Calculated properties

cubic sodium iodide (NaI) (Fm-3m) by revPBE => volume 37.3 Å³ per atom [experiment: volume 33.90 Å³/atom (diffraction)]
PbCdS2 (P3m1), on the lattice of PbCdSe2 by PBEsol0 => calculated band gap 2.60 eV
trigonal Zn5MgO6 (P3m1), +2% biaxial strain in the (0001) plane by rigid-ion Morse (force field) => volume 11.8 Å³ per atom
tetragonal CrTiN2 (P4/mmm), -2.4% biaxial strain in the (110) plane by r2SCAN+rVV10 => density of states within about 0.2 eV of the Fermi level 0.265 states/eV per atom, mean Fermi velocity 6.549 10⁵ m/s, spin polarisation near the Fermi level -26.06 %, largest spin moment on one atom 2.489 μB
orthorhombic Ta2Gd2BaO9 (Aea2) by PBE+U => net moment 0.00 μB per atom
8H-carborundum (P63mc), started as P63mc (form 1) by PW91 (remark: doubtful: it includes the strain energy of another functional's geometry) => energy of formation -0.26 eV per atom [experiment: SiC (F-43m): formation enthalpy -73.1 kJ/mol (give or take 0.033, at 298 K)]
tetragonal MgNaAs (P4/nmm), -0.5% uniaxial strain along [100] by DFT (LDA) => energy relative to the unstrained cell 0.140 meV/atom, uniaxial stress, positive in tension -0.408 GPa
palladium (Pd) by r2SCAN+rVV10 => elastic constant C44 65.87 GPa [experiment: C44 71.2 GPa (0 K, low-temperature limit)]
monoclinic PdIrTi2Si4 (Pm), -0.75% uniaxial strain along [010] by DFT-r2SCAN => longest distance from Ir to its first shell of neighbours 2.658 Å, mean transverse strain 0.349 %
In4PAs3 (R3m) by PET-OMat-S+D3(BJ) (machine-learned potential) => shear modulus (Hill average) 26.58 GPa, Young's modulus (Hill average) 68.76 GPa, elastic constant C11 97.03 GPa, elastic constant C12 37.34 GPa, elastic constant C13 31.57 GPa, elastic constant C33 104.6 GPa
monoclinic ordered KTa0.5Nb0.5O3 (Pm) by HSE06@PBE => calculated smallest direct gap 4.122 eV
monoclinic ordered In0.5Ga0.25Al0.25N (Pm), +3% biaxial strain in the (010) plane by MACE-MPA-0 (machine-learned potential) => volume 14.0 Å³ per atom
RbNiF3 (P63/mmc) by DFT-PBE => largest spin moment on one atom 1.648 μB
tetragonal SnCuBaSe4 (I4mm) by PBE+D3 (remark: doubtful: it includes the strain energy of another functional's geometry) => energy of formation -0.50 eV per atom
rhombohedral scandium orthoaluminate (ScAlO3) (R3m), -1% uniaxial strain along [11-20] by DFT-PBEsol => volume 10.3 Å³ per atom [experiment: unstrained ScAlO3 (Pnma): volume 9.30 Å³/atom (283 K, diffraction)]
L10 PdCo, spins alternating (100) planes by DFT-PBE => calculated band gap 0.00 eV [experiment: Pd0.5Co0.5 (alloy): band gap 0 eV (metallic, no gap)]
tetragonal Al3Cu2Ni (P4/mmm), on the lattice of PtCu2Al3 by DFT-PBEsol => density of states within about 0.2 eV of the Fermi level 0.281 states/eV per atom
rhombohedral Al2AgNi (R3m) by MACE-MPA-0 (machine-learned potential) => volume 15.0 Å³ per atom
monoclinic ordered Ba0.5Ca0.5TiO3 (Pm), at 4 GPa by DFT-PBEsol => longest distance from Ti to its first shell of neighbours 2.056 Å, change in volume -2.550 %
La2YAl3O9 (Cmmm) by DFT-PBE => mean electron mass 0.55 electron masses
Sb2Os2O7 (Fd-3m) by SevenNet-0 (machine-learned potential) => longitudinal speed of sound in a polycrystal 5.806 km/s, transverse speed of sound in a polycrystal 2.765 km/s, elastic Debye temperature 402.5 K
Li2Si (R-3m), -3% uniaxial strain along [0001], other dimensions held by MACE-MPA-0 (machine-learned potential) => energy relative to the unstrained cell 5.378 meV/atom, uniaxial stress, positive in tension -3.454 GPa
orthorhombic Ti3SrBa2O9 (Cmmm), at 10 GPa by DFT-r2SCAN => mean electron mass 0.60 electron masses
antiperovskite tetracobalt nitride, spins ferromagnetic by DFT-PBE => density of states within about 0.4 eV of the Fermi level 1.177 states/eV per atom, spin polarisation near the Fermi level -70.17 %, largest spin moment on one atom 1.916 μB [experiment: Co4N (Pm-3m): ordered moment 1.48 μB (film, for Co, 300 K, XMCD)]
trigonal ordered GaTe0.25Se0.25S0.5 (P3m1), -2% uniaxial strain along [1-100] by PBE+D3(BJ) => lattice constant a 3.725 Å, lattice constant c 15.81 Å, density 4.743 g/cm³, mean distance to the nearest neighbour 2.435 Å, shortest distance from Se to its first shell of neighbours 2.466 Å, longest distance from Se to its first shell of neighbours 2.479 Å
tetragonal Ni2CoFe2 (I4mm) by MACE-MPA-0 (machine-learned potential) => bulk modulus 166 GPa
tetragonal LiInO (P4/mmm), +1.5% biaxial strain in the (110) plane by PET-OMAD-S (machine-learned potential) (remark: without LO-TO splitting) => top optical phonon 356 cm⁻¹
tetragonal AZTS (Ag2ZnSnS4) (I-42m), +3.6% shear strain between [110] and [001] by SevenNet-l3i5+D3(BJ) (machine-learned potential) => energy relative to the unstrained cell 1.807 meV/atom, shear stress 0.710 GPa
Cd2TiSnO6 (R3), +2% biaxial strain in the (0001) plane by DFT-HSE06 => calculated smallest direct gap 3.741 eV
triclinic ordered Sn0.25Si0.25Ge0.5O2 (P-1) by DFT-r2SCAN => volume 9.6 Å³ per atom
CsCl-type FeTi, at 2 GPa by DFT-PBE => mean Fermi velocity 4.274 10⁵ m/s, Drude plasma energy (mean over directions) 3.681 eV, resistivity times mean free path, ρλ (mean over directions) 20.27 10⁻¹⁶ Ω m²
monoclinic InSc6N7 (C2/m) by DFT-PBE => energy of formation -1.60 eV per atom